Simulation summary

crystal & space group & case & functional & remark & result & lab value \\
\hline
hcp Y & P63/mmc & (0001) surface, 16.7 Å film & PBEsol & - & mean distance to the nearest neighbour 3.444 Å; distance between the film's outermost nuclei 13.88 Å; shortest distance between two atoms 3.426 Å & - \\
RuRh2CoAl4 & P4mm & (110) surface, 10.4 Å film & PBEsol & - & work function 4.88 eV & - \\
MoTi & Cmmm, orthorhombic & - & MS2 & doubtful: it includes the strain energy of another functional's geometry & energy of formation -0.05 eV per atom & - \\
VKSe$_{2}$ & C2/c, monoclinic & (001) facet, film 7.8 angstroms in thickness & PBEsol & - & mean distance to the nearest neighbour 2.529 Å; distance between the film's outermost nuclei 6.269 Å; shortest distance between two atoms 2.238 Å & - \\
InNiPdSb & Pmn2$_{1}$, orthorhombic & (100) facet, film 7.3 angstroms in thickness & r²SCAN+rVV10 & - & work function 4.58 eV & - \\
cubic SnBaO$_{3}$ & - & - & optB86b-vdW & - & volume 14.3 Å³ per atom & volume = 13.87 Å³/atom (diffraction) \\
Al2CS & P3m1 & - & r²SCAN+D3(BJ) & - & mean electron mass 0.39 electron masses & - \\
SiS$_{2}$ & - & (110)-oriented slab, about 14 Å thick, with selenium in place of the outermost sulfur & HSE06 & - & computed smallest direct gap 3.155 eV & - \\
NiW & P4/mmm, tetragonal & (110) facet, film 7.5 angstroms in thickness & r2SCAN & - & surface energy 2.92 J/m² & - \\
Al$_{3}$Cu & Pm-3m, cubic & (111) facet, film 9.0 angstroms in thickness & r2SCAN & - & mean distance to the nearest neighbour 2.671 Å; distance between the film's outermost nuclei 6.749 Å; shortest distance between two atoms 2.631 Å & - \\
Zn$_{3}$MgO$_{4}$ & Cm, monoclinic & (010) facet, film 8.1 angstroms in thickness & r2SCAN & - & electron affinity 3.86 eV & - \\
SnCd$_{2}$O$_{4}$ & - & (010)-oriented slab, about 10 Å thick, with magnesium in place of the outermost cadmium & PBE & - & computed smallest direct gap 1.374 eV & - \\
AlGaInP$_{3}$ & P3m1, trigonal & (11-20) facet, film 4.0 angstroms in thickness & WC & - & electron affinity 3.74 eV & - \\
LaSb$_{2}$As$_{3}$ & Amm2, orthorhombic & Sn-on-As substitution (next to 6 Sb), with 16.7% tin and +1.5% equibiaxial strain parallel to (10-10) in the ordered crystal's frame & PBE & - & lattice constant a 10.87 Å; lattice constant b 4.231 Å; lattice constant c 7.232 Å; mean distance from the doped site to its 6 nearest neighbours 3.060 Å; change in volume per atom 1.727 % & - \\
CuPt-ordered AlInP$_{2}$ & R3m, rhombohedral & (11-20) facet, film 8.0 angstroms in thickness & PBE0@PBE & - & electron affinity 3.54 eV & - \\
TiHfN & Pmn2$_{1}$, orthorhombic & (100) facet, film 7.9 angstroms in thickness & PBE & - & surface energy 2.40 J/m² & - \\
Cu$_{2}$SeBr & R3m, rhombohedral & S-on-Br substitution, 1 out of 7 & PET-OMAD-S (machine-learned potential) & - & substitution energy 0.17 eV & - \\
La$_{2}$Be$_{3}$As$_{4}$ & P-6m2, hexagonal & - & PBEsol & - & lattice constant a 7.631 Å; lattice constant c 4.216 Å; density 4.721 g/cm³; mean distance to the nearest neighbour 2.370 Å; mean distance from La to its 6 nearest neighbours 3.049 Å & - \\
Ir2PdCuB2 & Cc & - & PBE & - & mean distance from Cu to its 3 nearest neighbours 2.371 Å & - \\
Nb$_{2}$TaCN$_{2}$ & Imm2, orthorhombic & at a (001) biaxial strain of +1.5%, indices referred to the ordered structure's axes & PBEsol & - & density of states within about 0.4 eV of the Fermi level 0.390 states/eV per atom & - \\
BaHCl & - & (100) film, about 9 Å thick & PBE+D3 & - & ionization potential 4.86 eV & - \\
BN & - & ultrathin sheet & LDA & - & electron affinity 1.53 eV & - \\
GeSiO$_{4}$ & P2$_{1}$, monoclinic & (001) facet, film 7.1 angstroms in thickness & HSE06@PBE & - & computed band gap 4.78 eV & - \\
InCu$_{2}$Ag$_{3}$ & P-6m2, hexagonal & neutral vacant In site, simulation box of 24 atoms & PBE & - & density of states within about 0.4 eV of the Fermi level 0.302 states/eV per atom & - \\
Sn$_{3}$AuPtGe$_{5}$ & P1, triclinic & - & PBE & doubtful: it includes the strain energy of another functional's geometry & energy of mixing from PtAuSn8 and PtAuGe8 in the C222 structure 6.650 meV/atom & - \\
CrF$_{2}$ & P2$_{1}$/c, monoclinic & (010) facet, film 4.6 angstroms in thickness & PBE+U & - & electron affinity 4.83 eV & - \\
In3Al2As4Sb & P1 & - & PBEsol+D3(BJ) & doubtful: the gap is so narrow that the bands may be inverted & hole mass (harmonic mean over directions) 0.063 m_e & - \\
NbTaC$_{2}$ & C2/m, monoclinic & (100) facet, film 22.4 angstroms in thickness & PET-MAD-S 1.6 (machine-learned potential) & - & surface energy 1.48 J/m² & - \\
Ga$_{2}$In$_{3}$P$_{5}$ & I-4m2, tetragonal & (100) facet, film 8.2 angstroms in thickness & PBE & - & ionization potential 5.19 eV & - \\
AlGa3P4 & P-43m & - & MS2 & - & volume 20.7 Å³ per atom & - \\
huntite-type YFe3B4O12 & R32 & N substituting for O (site 3 of 3), 4.17% N & PBE & not the ground state; doubtful & net spin moment of the cell 27.1 μB & - \\
Mn$_{3}$Zn$_{2}$O$_{8}$ & P6$_{3}$mc, hexagonal & neutral vacant O site (next to 3 Mn), simulation box of 26 atoms & PBEsol & - & mean outward shift of the defect site's first shell of neighbours -0.001 Å; largest shift of a host atom 0.042 Å & - \\